Simulation summary

r²SCAN predicts that CaMg4Au (Pmma) has an average volume per atom of 24 Å^3/atom. r²SCAN gives orthorhombic perovskite samarium scandate an average volume per atom of 13 Å^3/atom. Experimentally, it has a volume of 12.70 Å³/atom (diffraction). r²SCAN predicts that Pt<sub>12</sub>Rh<sub>3</sub>Ru (P4/mmm) has an average volume per atom of 15 Å^3/atom. r2SCAN+rVV10 gives K3Cu2NpCl9 (C2/m) an average volume per atom of 26 Å^3/atom. r²SCAN predicts that Cs<sub>2</sub>F<sub>5</sub>ORuTl (I4mm) has an average volume per atom of 20 Å^3/atom. r²SCAN gives Cr<sub>2</sub>Si<sub>2</sub>Th (I4/mmm) an average volume per atom of 18 Å^3/atom. r²SCAN predicts that TaFe2B (Cmcm) has an average volume per atom of 11 Å^3/atom. r²SCAN predicts that GeHfTa (Pnma) has an average volume per atom of 18 Å^3/atom. r²SCAN predicts that LaRuC2 (Amm2) has an average volume per atom of 15 Å^3/atom. r²SCAN gives Ag<sub>2</sub>Ca<sub>3</sub>Ga<sub>9</sub> (Immm) an average volume per atom of 19 Å^3/atom. r2SCAN+U predicts that CaCo<sub>3</sub>CuO<sub>12</sub>Sr<sub>3</sub> (Pm) has an average volume per atom of 11 Å^3/atom. r²SCAN gives CuGeIr<sub>2</sub> (Fm-3m) an average volume per atom of 13 Å^3/atom.